DFT results

Compound  Space group  Case  Theory  Remark  Result  experimental value
sodium lithium iridium chloride Na$_2$LiIrCl$_6$  R3, #146  neutral hydrogen interstitial defect, 40-atom cell, from the pure elements  r2SCAN  -  formation enthalpy 1.18 eV  -
Ga$_2$MgSiAs$_4$  I$\bar{4}$2m, #121  (100) surface plane, 14.4 Å film  r2SCAN  -  surface energy per unit area 1.30 J/m2  -
romarchite (SnO)  -  thallium at the tin position, 12.5% Tl  r2SCAN  -  density of states N(E) averaged over approximately E$_F$ ± 0.4 eV 0.101 states/eV per atom  -
Au-Ag compound Au$_4$Ag$_5$  I4/mmm, #139  (110) surface plane, 12.2 Å film  PBEsol  -  work function φ 4.82 eV  -
Pt-In compound Pt$_3$In  I4/mmm, #139  (100) surface plane, 8.1 Å film  r2SCAN  -  average nearest-neighbor distance 2.757 Å; film thickness (nucleus to nucleus) 6.386 Å; separation of the closest pair of atoms 2.714 Å  -
Nb5Se4  I4/m  Ni substituting for Nb (7-fold site), 1 in 15  r2SCAN  -  a-axis lattice constant 9.872 Å; unit-cell edge length c 3.490 Å; average nearest-neighbor distance at the 7-coordinate dopant site 2.715 Å; ΔV/V (per-atom volumes) -0.253 %  -
hafnium oxide HfO$_2$  Pmn2$_1$, #31  (100) surface plane, 8.5 Å film  LDA  -  computed band gap E$_g$ 3.00 eV  bulk HfO2 (amorphous): band gap 5.7 eV (electron energy loss spectroscopy)
Hf6PtSn  Pm-3  Au substituting for Pt, 1 in 4  MVS  -  density of states N(E) averaged over approximately E$_F$ ± 0.4 eV 0.808 states/eV per atom  -
hafnium titanium tantalum nitride HfTi$_2$TaN$_4$  Pmm2, #25  -  WC  -  density of states N(E) averaged over approximately E$_F$ ± 0.4 eV 0.405 states/eV per atom  -
CaIrO3-type MgGeO$_3$  -  -  LC-ωPBE  -  computed widest band gap in the vicinity of the Fermi level 10.66 eV; computed occupied-unoccupied gap 10.66 eV  MgGeO3 (Pbca): optical gap 5.68 eV (polycrystal, 295 K, diffuse reflectance)
W-Co-Ni compound WCo$_2$Ni  I4/mmm, #139  (100) surface plane, 9.0 Å film  TM  doubtful: it includes the strain energy of another functional's geometry  surface energy per unit area 3.77 J/m2  -
InSb-IV  Cmcm, #63  copper at the indium position (site 2 of 2), 1 in 12  SG4  doubtful: it includes the strain energy of another functional's geometry  substitutional energy 0.77 eV  -
Au2Ga5  -  (001) film, about 10 Å thick (on the ordered crystal's own axes), with Hg for the outermost Au  LDA  -  density of states N(E) averaged over approximately E$_F$ ± 0.2 eV 0.347 states/eV per atom  -
La2BiO5  C2  neutral O vacancy (site 4 of 5), 32-atom cell  HSE06  -  computed widest band gap in the vicinity of the Fermi level 2.573 eV; computed occupied-unoccupied gap 2.573 eV  -
Cs$_{2}$ZnCl$_{2}$F$_{3}$  Cmmm  -  r2SCAN  -  average volume per atom 22.8 Å³/atom  -
Zr2Se3Te  -  neutral Se-on-Te antisite in a sheet, 36-atom cell, from the pure elements  HSE06  doubtful: it includes the strain energy of another functional's geometry  formation enthalpy -0.72 eV  -
scandium rhodium copper silicide ScRhCuSi$_2$  I$\bar{4}$m2, #119  (100) surface plane, 7.7 Å film  PET-OMAD-S (machine-learned potential)  -  surface energy per unit area 1.81 J/m2  -
scandium bismuth selenide Sc$_5$BiSe$_4$  Immm, #71  (010) surface plane, 8.3 Å film  HSE06  -  density of states N(E) averaged over approximately E$_F$ ± 0.2 eV 0.425 states/eV per atom  -
Cs$_3$F$_2$Cl  P$\bar{3}$m1, #164  (10$\bar{1}$0) surface plane, 15.2 Å film  TM  doubtful: it includes the strain energy of another functional's geometry  surface energy per unit area 0.35 J/m2  -
ScK$_2$SbTe$_4$  P2/m, #10  -  r2SCAN  -  ΔE$_f$ -1.06 eV atom⁻¹  -
Cu$_4$Sb$_4$Se$_3$STe$_4$  Pm, #6  -  r2SCAN+D3(BJ)  -  computed band gap E$_g$ 0.49 eV  -
Ag$_2$BeSiTeSe$_3$  P1, #1  -  HSE06  -  ρ 5.403 g/cm³; average nearest-neighbor distance 2.376 Å; a-axis lattice constant 5.930 Å; unit-cell parameter b 6.082 Å; unit-cell edge length c 6.676 Å; mean separation ⟨d⟩ between tellurium and its 4 closest neighbors 2.622 Å  -
V-Ir-In compound VIr$_3$In$_2$  P4/mmm, #123  (110) surface plane, 6.2 Å film  LDA  -  work function φ 4.72 eV  -
magnesium cobalt oxide MgCo$_2$O$_3$  Immm, #71  -  LDA  not the ground state; doubtful  spin polarisation of the electronic states near the Fermi level -74.51 %  -
tetragonal NbKO$_3$  -  -  DD-RSH-CAM+SOC  -  computed widest band gap in the vicinity of the Fermi level 3.846 eV; computed occupied-unoccupied gap 3.846 eV  -
BaAg2Al  R-3m  (10-10) surface, 7.9 Å film  HISS+SOC  -  computed band gap E$_g$ 0.00 eV  -
Mg3ZnAl3Ge2  P-62m  (10-10) surface, 17.5 Å film  r2SCAN-L  doubtful: it includes the strain energy of another functional's geometry  surface energy per unit area 0.71 J/m2  -
AlIn$_5$P$_4$Sb$_2$  P1, #1  germanium at the indium position (site 1 of 5), 1 in 20  PET-OMat-S+D3(BJ) (machine-learned potential)  -  substitutional energy 0.05 eV  -
CoAsS  Pmn2$_1$, #31  (010) surface plane, 9.1 Å film  HSE06  doubtful: it includes the strain energy of another functional's geometry  surface energy per unit area 2.05 J/m2  -
zinc phosphide ZnP$_2$  Pna2$_1$, #33  antimony at the phosphorus position (site 1 of 2), 1 in 16  HSE06  -  computed widest band gap in the vicinity of the Fermi level 1.769 eV; computed occupied-unoccupied gap 1.769 eV  undoped ZnP2 (β, monoclinic): band gap 1.6 eV (single crystal, exciton series limit, exciton absorption series)
Au5Ag2Cu  I4/mmm  (100) surface, 4.0 Å film  HSE06  doubtful: it includes the strain energy of another functional's geometry  surface energy per unit area 1.03 J/m2  -
Ti-Mo-Al compound TiMo$_5$Al$_2$  P$\bar{4}$m2, #115  zinc at the aluminum position, 25% Zn  PBEsol  -  density of states N(E) averaged over approximately E$_F$ ± 0.4 eV 0.776 states/eV per atom  -